{"formula": "ReW3O12", "sg": "Im-3m, No. 229", "xc": "r2SCAN", "enthalpy of formation [eV per atom]": -2.12}
{"formula": "Ga2ScB3N6", "sg": "P-62m, No. 189", "xc": "SCAN", "remark": "doubtful", "hole effective mass (harmonic mean over directions) [m_e]": 1.016}
{"formula": "Li2SrCrO4", "sg": "I-42m", "xc": "OFR2", "enthalpy of formation [eV per atom]": -2.31}
{"formula": "Fe2PtNi9", "sg": "P4/mmm, No. 123", "xc": "PBEsol+DMFT", "largest persistent d-electron local moment in the paramagnet [μ_B]": 2.523, "instantaneous d-shell moment (maximum over sites) [μ_B]": 2.746}
{"formula": "InSbSe2", "sg": "P4/mmm, No. 123", "xc": "PBEsol", "enthalpy of formation [eV per atom]": -0.27}
{"formula": "LuSnO", "sg": "P4/nmm, No. 129", "case": "on the lattice of GdSnO", "xc": "HSE06", "DOS near E_F (about ±0.2 eV) [states/eV per atom]": 0.155}
{"formula": "Ti5NbC3", "sg": "P31m, No. 157", "xc": "PBEsol", "remark": "without LO-TO splitting", "top zone-centre optical mode [cm-1]": 663}
{"formula": "Pb3Sn3S2Te4", "sg": "P4mm", "xc": "r2SCAN", "calculated density [g/cm3]": 6.810, "mean nearest-neighbour (NN) spacing [Å]": 2.955, "lattice parameter a [Å]": 4.469, "lattice constant c [Å]": 18.95, "average distance from the Sn site to its first coordination shell [Å]": 3.145}
{"formula": "Sn4Ta4TeSe3", "sg": "I4mm, No. 107", "case": "+1% biaxial strain in the (001) plane", "xc": "r2SCAN+D3(BJ)", "cell volume per atom [Å³ per atom]": 23.4}
{"formula": "Ta3VC4", "sg": "Pm-3m, No. 221", "xc": "LDA", "theoretical band gap [eV]": 0.00}
{"formula": "Au4Cu4Ge", "sg": "I4/mmm, No. 139", "xc": "PBEsol", "cell volume per atom [Å³ per atom]": 14.6}
{"formula": "SbI3", "sg": "C2/m, No. 12", "case": "on the lattice of RuI3", "experiment": "unstrained SbI3 (R-3): band gap = 2.1 eV (single crystal, 295 K, optical absorption)", "xc": "rVV10", "theoretical band gap [eV]": 1.25}
{"formula": "Ti4Mo3", "sg": "Cm, No. 8", "xc": "r2SCAN", "lattice parameter a [Å]": 10.04, "unit-cell edge length b [Å]": 3.172, "lattice constant c [Å]": 7.190, "calculated density [g/cm3]": 7.038, "mean nearest-neighbour (NN) spacing [Å]": 2.653, "lattice angle β of the conventional cell [deg]": 98.99}
{"formula": "ZnPb3O4", "sg": "Amm2, No. 38", "xc": "r2SCAN", "electron band mass [m_e]": 0.48}
{"formula": "Ba6MgAu", "sg": "I4/mmm, No. 139", "xc": "HSE06", "DOS near E_F (about ±0.2 eV) [states/eV per atom]": 1.116}
{"formula": "Ti5Au", "sg": "C2/m, No. 12", "xc": "PET-MAD-S 1.6 (machine-learned potential)", "remark": "doubtful: it relaxed to a cell whose proportions differ from the given one's by over 8%", "cell volume per atom [Å³ per atom]": 17.0}
{"formula": "Hf11Mo", "sg": "Immm", "xc": "HSE06", "cell volume per atom [Å³ per atom]": 22.1}
{"formula": "Hf3Zr3PdSb2", "sg": "P-62m, No. 189", "xc": "PBEsol", "cell volume per atom [Å³ per atom]": 20.9}
{"formula": "TeSe3O", "sg": "P1, No. 1", "xc": "PBEsol", "longest Se bond length in the first coordination shell [Å]": 2.776}
{"formula": "ZrNbPd12Sb2", "sg": "I4/mmm, No. 139", "case": "+0.8% uniaxial strain along [100]", "xc": "r2SCAN", "cell volume per atom [Å³ per atom]": 16.0}
{"formula": "GaBiO4", "sg": "Cmmm", "xc": "SCAN+rVV10", "enthalpy of formation [eV per atom]": -1.36}
{"formula": "Ti4CoNi8Al3", "sg": "P4/mmm, No. 123", "case": "at 8 GPa", "xc": "PBEsol+DMFT", "largest persistent d-electron local moment in the paramagnet [μ_B]": 1.375, "instantaneous d-shell moment (maximum over sites) [μ_B]": 1.782, "effective mass enhancement": 2.041}
{"formula": "YFeB", "sg": "P4/nmm, No. 129", "case": "+3% biaxial strain in the (001) plane", "xc": "MS1", "remark": "doubtful", "strain energy per atom [meV per atom]": 22.01, "average in-plane stress (tensile positive) [GPa]": 1.450}
{"formula": "Mg4Pt2PdAu", "sg": "R-3m", "xc": "PBEsol", "enthalpy of formation [eV per atom]": -0.72}
{"formula": "NbPt6Zn", "sg": "Cmmm", "xc": "PET-OMat-S (machine-learned potential)", "cell volume per atom [Å³ per atom]": 15.6}
{"formula": "Hg3SeTe2", "sg": "Cm, No. 8", "case": "Cm order", "xc": "PBEsol0", "remark": "doubtful: it includes the strain energy of another functional's geometry", "E − E(Cc ordering) [meV per atom]": 2.611}
{"formula": "HgS", "sg": "R3m, No. 160", "case": "on the lattice of CdS", "experiment": "unstrained HgS (cinnabar, P3121): longitudinal speed of sound = 2.4 km/s, transverse speed of sound = 1.27 km/s; unstrained HgS (phase not stated): Debye temperature = 152 K (calorimetric, extrapolated to 0 K)", "xc": "PET-OMat-S (machine-learned potential)", "elastic stiffness constant C44 [GPa]": 14.78, "ν_VRH": 0.367, "v_L (polycrystal) [km/s]": 3.292, "transverse acoustic velocity v_T in polycrystalline form [km/s]": 1.509, "Θ_D (elastic) [K]": 170.5}
{"formula": "Sn3SSeTe", "sg": "Imm2", "xc": "PET-OMAD-S (machine-learned potential)", "cell volume per atom [Å³ per atom]": 27.0}
{"formula": "NbNi2", "sg": "Fd-3m, No. 227", "xc": "LDA+SOC", "DOS near E_F (about ±0.2 eV) [states/eV per atom]": 1.694}
{"formula": "Hf4FeCu3", "sg": "Pmmm, No. 47", "case": "+1.6% biaxial strain in the (001) plane", "xc": "PBEsol", "theoretical band gap [eV]": 0.00}
{"formula": "ZnSiSe", "sg": "P3m1, No. 156", "case": "on the lattice of ZnGeSe", "xc": "r2SCAN", "mean nearest-neighbour (NN) spacing [Å]": 2.637, "average Si-site bond length (6 nearest neighbors) [Å]": 2.638}
{"formula": "Kr", "sg": "Fm-3m", "experiment": "Kr (solid, Fm-3m): electron mass = 0.5 m_e (from Wannier series of methyl iodide impurity, impurity absorption spectra)", "xc": "r2SCAN+D3(BJ)", "electron band mass [m_e]": 0.47}